First-principles data

Crystal & Symmetry & Case & Theory & Theoretical band-gap energy [eV] & measured \\
\hline
CNTi2 & R-3m & +1% isotropic strain within the (0001) plane & GGA-PBEsol & 0.00 & - \\
gallium(III) arsenide & - & - & r²SCAN & 0.96 & band gap 1.42 eV (zincblende, 300 K, spectroscopic ellipsometry) \\
Ba3HfTi2O9 & Amm2 & +2% uniaxial strain along [001], other dimensions held & GGA-PBE & 2.36 & - \\
Hf3N8Si3 & C2 & - & HSE03 & 2.70 & - \\
BaHf2O6Pb & P4/mmm & (110) in-plane biaxial strain of +2.25%, no out-of-plane cell relaxation & GGA-PBE & 3.22 & - \\
CuGeInSe4 & I-4 & -1% isotropic strain within the (001) plane & r²SCAN & 1.01 & unstrained CuGeInSe4 (tetragonal): band gap 1.3 eV \\
PZT 50/50 & R3m & - & HSE & 4.13 & - \\
GaAlO3 & Cm & +2% uniaxial strain along [010], other dimensions held & GGA-PBE & 2.79 & GaAlO3 (alloy, R-3c): band gap 6.45 eV (film, XPS energy-loss onset) \\
SSeTe2V2 & P3m1 & at the lattice parameters of Mo2SSeTe2 & PBE+D3(BJ) & 0.00 & - \\
HfZrC2 & R-3m & +1.12% shear strain between [1-100] and [11-20] & GGA-PBEsol & 0.00 & - \\
tetragonal tungsten(VI) oxide & P4/nmm & strained +3% in shear between [001] and [110] & HSE06@PBE & 2.18 & unstrained WO3 (P21/c): band gap 2.7 eV (indirect) \\
TaNb3Se8 & P2/m & +1.5% uniaxial strain along [100], other dimensions held & GGA-PBE & 0.00 & - \\
Hf2KLaO6 & Amm2 & Amm2 starting geometry & HSE06@PBE & 5.57 & - \\
tungsten disulphide & P63/mmc & (0001) in-plane biaxial strain of +3.6%, no out-of-plane cell relaxation & PBEsol0 & 1.74 & unstrained WS2 (2H, P63/mmc): band gap 1.35 eV (bulk) \\
Ge4SeSn3Te6 & Cm & - & HSE & 0.57 & - \\
IrO4Rh & Cmmm & at p = 16 GPa & GGA-PBEsol & 0.00 & - \\
Ti2NbAl9 & C2/m & - & GGA-PBEsol & 0.00 & - \\
chromium oxybromide & - & atomically thin sheet & GGA-PBE & 0.59 & - \\
Al2O6SrZr & R32 & - & PBE0 & 5.89 & - \\
InAl2P3 & P3m1 & - & HSE & 1.89 & - \\
HfZrSiGe & Pm & +2% biaxial strain in the (001) plane, other dimensions held & r²SCAN & 0.00 & - \\
ZrPtGe2 & Pmn21 & - & rSCAN & 0.00 & - \\
BaLiP & P-62m & +1.6% isotropic strain within the (0001) plane & GGA-PBE & 0.74 & - \\
CoNi3Si8 & Pmmm & +2% biaxial strain in the (001) plane & GGA-PBEsol & 0.00 & - \\